[DFT-r2SCAN] MgAu2In2 (No. 59): electronic density of states at the Fermi level N(EF) = 0.27 per eV per atom
[r2SCAN shifted to the HSE06 gap] BaIrO5 (No. 2): refractive index in the long-wavelength limit = 3.13, high-frequency relative permittivity = 9.77, real part of the complex refractive index at 589 nm = 3.68, zero-frequency electronic birefringence Δn(0) = 0.581, double refraction for 589 nm light = 2.092, direct absorption edge (α = 1 μm⁻¹) = 1.53 eV
[r2SCAN shifted to the HSE06 gap] CaLa2ThN4 (No. 139): n(E ⊥ c) at 589 nm = 3.12, refractive index along the c axis at 589 nm = 3.06
[DFT-r2SCAN] Ta3FeAl2C (Fd-3m): formation enthalpy = -0.55 eV per atom
[DFT-r2SCAN] Sc2Ru5GeSi2 (No. 127): absorption cross section per particle volume (C_abs/V) for a small sphere immersed in water, 400 to 700 nm = 8.9 μm²/μm³, absorption cross section per particle volume (C_abs/V) for a small sphere immersed in water, 700 to 1350 nm = 5.7 μm²/μm³
[r2SCAN+U] Cd2FeGeO4 (P1): principal component of the electric field gradient at the iron site = 15.4 ×10²¹ V/m², Fe-site field-gradient asymmetry parameter = 0.33, principal component of the electric field gradient at the germanium site = -3.06 ×10²¹ V/m², Ge-site field-gradient asymmetry parameter = 0.47, Ge NQCC (absolute value) = 14.5 MHz, highest pure quadrupole resonance frequency of germanium = 2.37 MHz
[DFT-r2SCAN] Ti2RhPd (P4/mmm): mean atomic spin moment of titanium including its induced spin density = 0.57 μ_B
[DFT-HSE06] MgNbRuIr (No. 216): computed bandgap = 0.00 eV
[r2SCAN+rVV10] La2CoZnSb (No. 123): resistivity × MFP, worst axis = 36.9 ×10⁻¹⁶ Ω m²
[DFT-r2SCAN] La8Ge5Se (No. 82): Ge 4p orbital occupancy per atom = 3.0, occupied Ge 4p band center relative to the Fermi level = -1.65 eV, Se 4p orbital occupancy per atom = 4.5, occupied Se 4p band center relative to the Fermi level = -4.33 eV
[r2SCAN+rVV10] C4H6CoN14 (No. 2): cell volume per atom = 9.9 Å³ per atom [experimental value: volume 10.45 Å³/atom (293 K, diffraction)]
[r2SCAN+U shifted to the HSE06 gap] LaCrO4 (P21/c): refractive index in the long-wavelength limit = 2.12, high-frequency relative permittivity = 4.51, real part of the complex refractive index at 589 nm = 2.26, zero-frequency electronic birefringence Δn(0) = 0.143, double refraction for 589 nm light = 0.178, direct absorption edge (α = 1 μm⁻¹) = 2.40 eV